## AgSbSe2 in P4/mmm, +0.75% uniaxial deformation along [110]
r²SCAN results
lattice constant a: 4.101 Å
lattice constant c: 5.615 Å
density: 6.815 g/cm³
mean distance to the nearest neighbour: 2.807 Å
shortest distance from Ag to its first shell of neighbours: 2.807 Å
longest distance from Ag to its first shell of neighbours: 2.913 Å
measured: unstrained AgSbSe2 (halite, Fm-3m): density = 6.6 g/cm³

## Fe3MoSr4O12 in P4/mmm
GGA-PBEsol results
lattice constant a: 5.462 Å
lattice constant c: 7.669 Å
density: 5.850 g/cm³
mean distance to the nearest neighbour: 2.059 Å
shortest distance from Mo to its first shell of neighbours: 1.903 Å
longest distance from Mo to its first shell of neighbours: 1.917 Å

## Cu4InAu3Sn4 in P4mm
GGA-PBE results
lattice constant a: 4.287 Å
lattice constant c: 12.75 Å
density: 10.16 g/cm³
mean distance to the nearest neighbour: 2.733 Å
shortest distance from Au to its first shell of neighbours: 2.697 Å
longest distance from Au to its first shell of neighbours: 3.326 Å

## ordered InP0.5As0.5 in P-4m2
GGA-PBEsol results
lattice constant a: 4.232 Å
lattice constant c: 5.980 Å
density: 5.203 g/cm³
mean distance to the nearest neighbour: 2.577 Å
shortest distance from As to its first shell of neighbours: 2.620 Å
longest distance from As to its first shell of neighbours: 2.620 Å

## Zn5CdS3Se3 in P3m1
GGA-PBE results
lattice constant a: 4.002 Å
lattice constant c: 19.68 Å
density: 4.698 g/cm³
mean distance to the nearest neighbour: 2.419 Å
shortest distance from Zn to its first shell of neighbours: 2.346 Å
longest distance from Zn to its first shell of neighbours: 2.480 Å

## δ-Al3Pd2 in P-3m1
GGA-PBEsol results
lattice constant a: 4.200 Å
lattice constant c: 5.164 Å
density: 6.183 g/cm³
mean distance to the nearest neighbour: 2.532 Å
shortest distance from Pd to its first shell of neighbours: 2.526 Å
longest distance from Pd to its first shell of neighbours: 2.911 Å
measured: a = 4.216, c = 5.166 Å (hexagonal, X-ray diffraction), density = 6.132 g/cm³ (X-ray)

## WHfS4 in Cmmm, under an applied pressure of 1 GPa
GGA-PBE results
lattice constant a: 8.555 Å
lattice constant b: 8.445 Å
lattice constant c: 3.408 Å
density: 6.617 g/cm³
mean distance to the nearest neighbour: 2.420 Å
mean distance from the W site to its 6 nearest neighbours: 2.408 Å

## ZnSnO2 in P4/nmm
rev-vdW-DF2 results
lattice constant a: 3.941 Å
lattice constant c: 8.801 Å
density: 5.249 g/cm³
mean distance to the nearest neighbour: 2.141 Å
shortest distance from Sn to its first shell of neighbours: 2.270 Å
longest distance from Sn to its first shell of neighbours: 2.270 Å

## ordered CoGe0.4Si0.6 in C2/m, ε_biax = -0.75% in the (001) plane
GGA-PBEsol results
lattice constant a: 12.64 Å
lattice constant b: 3.829 Å
lattice constant c: 4.839 Å
density: 7.893 g/cm³
mean distance to the nearest neighbour: 2.348 Å
shortest distance from Ge to its first shell of neighbours: 2.351 Å

## Fe10Re2Sm in Immm
GGA-PBE results
lattice constant a: 4.687 Å
lattice constant b: 8.495 Å
lattice constant c: 8.677 Å

## Mn2Ca3O7 in Cmcm
GGA-PBEsol results
lattice constant a: 18.95 Å
lattice constant b: 5.322 Å
lattice constant c: 5.214 Å
density: 4.321 g/cm³
mean distance to the nearest neighbour: 1.981 Å
shortest distance from Mn to its first shell of neighbours: 1.874 Å
measured: a = 19.37, b = 5.27, c = 5.27 Å (diffraction, on the paper's own axes)

## VHfO4 in Pc
GGA-PBEsol results
lattice constant a: 4.893 Å
lattice constant b: 4.857 Å
lattice constant c: 5.298 Å
density: 7.790 g/cm³
mean distance to the nearest neighbour: 1.895 Å
β of the conventional cell: 96.52 °

## SnHfS2Se2, nanosheet, uniaxial ε = +0.5% along the shortest lattice translation
GGA-PBE results
lattice constant a: 3.739 Å
lattice constant b: 6.596 Å
mean distance to the nearest neighbour: 2.592 Å
height between the outermost atoms: 3.084 Å
shortest distance from Sn to its first shell of neighbours: 2.625 Å
longest distance from Sn to its first shell of neighbours: 2.801 Å

## YHF in F-43m, at 12 GPa
GGA-PBE results
lattice constant a: 5.220 Å
density: 5.085 g/cm³
mean distance to the nearest neighbour: 2.260 Å
shortest distance from F to its first shell of neighbours: 2.260 Å
longest distance from F to its first shell of neighbours: 2.260 Å
change in volume: -10.08 %

## TlCr2 in I4/mmm, ε_biax = -3% in the (001) plane
GGA-PBEsol results
lattice constant a: 2.942 Å
lattice constant c: 10.06 Å
density: 11.76 g/cm³
mean distance to the nearest neighbour: 2.517 Å
shortest distance from Cr to its first shell of neighbours: 2.340 Å
longest distance from Cr to its first shell of neighbours: 2.340 Å

## Zr2Pd5Zn5 in Cm
GGA-PBE results
lattice constant a: 9.106 Å
lattice constant b: 5.223 Å
lattice constant c: 8.716 Å
density: 8.749 g/cm³
mean distance to the nearest neighbour: 2.624 Å
β of the conventional cell: 107.5 °

## GeSi2O6 in C222, ε_biax = -1.6% in the (010) plane
GGA-PBEsol results
lattice constant a: 5.089 Å
lattice constant b: 9.266 Å
lattice constant c: 5.604 Å
density: 2.825 g/cm³
mean distance to the nearest neighbour: 1.635 Å
shortest distance from Si to its first shell of neighbours: 1.614 Å

## ordered Zr0.25Ti0.75Si in Cmc21, ε_biax = +3% in the (100) plane
r²SCAN results
lattice constant a: 7.199 Å
lattice constant b: 10.47 Å
lattice constant c: 6.854 Å
density: 4.463 g/cm³
mean distance to the nearest neighbour: 2.515 Å
shortest distance from Zr to its first shell of neighbours: 2.674 Å

## Ti2SrBaO6 in Imm2
GGA-PBEsol results
lattice constant a: 5.582 Å
lattice constant b: 7.854 Å
lattice constant c: 5.593 Å
density: 5.644 g/cm³
mean distance to the nearest neighbour: 2.070 Å

## Y3NiC4 in Immm
GGA-PBE results
lattice constant a: 3.755 Å
lattice constant b: 4.545 Å
lattice constant c: 12.75 Å

## Hf2BiKO6 in I-42m
r²SCAN results
lattice constant a: 5.693 Å
lattice constant c: 8.330 Å
density: 8.624 g/cm³
mean distance to the nearest neighbour: 2.183 Å

## Si5P6O25 in R-3, ε_biax = +2.4% in the (0001) plane
GGA-PBE results
lattice constant a: 8.172 Å
lattice constant c: 24.00 Å
density: 2.606 g/cm³
mean distance to the nearest neighbour: 1.567 Å
shortest distance from Si to its first shell of neighbours: 1.607 Å
longest distance from Si to its first shell of neighbours: 1.806 Å

## ordered Si0.25Ge0.75O2 in C2
GGA-PBE results
lattice constant a: 7.197 Å
lattice constant b: 7.189 Å
lattice constant c: 7.201 Å
density: 3.333 g/cm³
mean distance to the nearest neighbour: 1.710 Å
β of the conventional cell: 90.10 °

## InSbTe3, nanosheet
GGA-PBE results
lattice constant a: 4.320 Å
mean distance to the nearest neighbour: 3.003 Å
height between the outermost atoms: 7.141 Å
shortest distance from In to its first shell of neighbours: 2.903 Å
longest distance from In to its first shell of neighbours: 3.189 Å